First-principles data

Q: What does HSE06 + spin-orbit coupling give for valence-band holes in TaRuAs (F-43m, No. 216)?
A: The Seebeck coefficient at 900 K and a carrier concentration of 1e+18 cm⁻³ is 746 uV/K, the Seebeck coefficient at 900 K and a carrier concentration of 1e+19 cm⁻³ is 555 uV/K, the Seebeck coefficient at 900 K and a carrier concentration of 1e+20 cm⁻³ is 359 uV/K and the Seebeck coefficient at 900 K and a carrier concentration of 1e+21 cm⁻³ is 178 uV/K.

Task: estimate the HSE06 + spin-orbit coupling result for valence-band holes in BaSr$_2$Si$_3$O$_9$ (P-1, No. 2).
Answer: peak thermoelectric power factor per relaxation time at 300 K 11 ×10¹⁰ W/(m K² s), peak thermoelectric power factor per relaxation time at 600 K 9.6 ×10¹⁰ W/(m K² s) and peak thermoelectric power factor per relaxation time at 900 K 7.6 ×10¹⁰ W/(m K² s)

Q: What does r²SCAN and r²SCAN+rVV10 give for InGeAsS (P3m1, No. 156)?
A: The frequency of the highest polar LO mode is 301 cm-1.

Task: estimate the r2SCAN result for Ti$_3$TaC$_4$ (Pm-3m, No. 221).
Answer: median phonon energy weighted by contribution to the resistivity at 77 K 19 meV

Q: What does r²SCAN+rVV10 give for InSbSe (Cm) (at 300 K)?
A: The upper cut-off frequency enclosing 50% of the integrated spectral thermal conductivity κ(ω) is 33 cm-1 and the upper cut-off frequency enclosing 90% of the integrated spectral thermal conductivity κ(ω) is 68 cm-1.

Q: What does r²SCAN+rVV10 give for CuAlBr$_4$ (P-42c, No. 112)?
A: The c$_V$(298 K) is 0.342 J g⁻¹ K⁻¹.

Q: What does r²SCAN+U and HSE06 give for AlCrW2O8 (P2/c)?
A: The frequency of the strongest IR mode is 603 cm-1, the I$_{IR}$ of the strongest band is 2112 km/mol, the total integrated IR intensity is 14610 km/mol and the frequency of the highest polar LO mode is 841 cm-1.

Q: What does r2SCAN give for Li$_6$WN$_4$ (P4$_2$/nmc, No. 137)?
A: The slope of the VB edge energy vs. temperature at T = 300 K in a fixed cell is 0.17 meV/K, the zero-point renormalization of the valence band maximum at fixed lattice parameters is 185 meV and the valence band edge shift at 300 K (fixed lattice) is 207 meV.

Task: estimate the r2SCAN result for NaNbO$_2$ (P6$_3$/mmc, No. 194) (at 300 K).
Answer: a-axis lattice thermal conductivity of a single 100 nm grain 27 W/(m·K), intragranular κ$_{lat}$ along the b axis (grain size 100 nm) 27 W/(m·K) and lattice thermal conductivity along the c axis within a single 100 nm grain 4.8 W/(m·K)

Task: estimate the r2SCAN result for Mg$_2$CdZn$_2$S$_5$ (I-4m2, No. 119) (at 300 K).
Answer: a-axis lattice thermal conductivity of a single 100 nm grain 6.3 W/(m·K), intragranular κ$_{lat}$ along the b axis (grain size 100 nm) 6.3 W/(m·K) and lattice thermal conductivity along the c axis within a single 100 nm grain 1.6 W/(m·K)

Q: What does r²SCAN+U and HSE06 give for Mg2MnO6W (R3)?
A: The maximum thickness-shear electromechanical coupling coefficient k² is 11.4 %, the maximum effective transverse piezoelectric coefficient e$_{31}$,f is 1.18 C/m2 and the max. energy harvesting FoM is 9.5 GPa.

Experimentally, ZrB12 (Fm-3m) has a bulk modulus of 234 GPa (from elastic constants measured at low temperature).
Q: What does r2SCAN give for ZrB$_{12}$ (Fm-3m, No. 225)?
A: The pressure derivative of the highest mode frequency is 5.5 cm-1/GPa, the Grüneisen parameter of the highest-frequency mode is 1.21, the γ$_{min}$ for phonon modes with ω ≥ 50 cm-1 is -0.43 and the bulk modulus B is 239 GPa.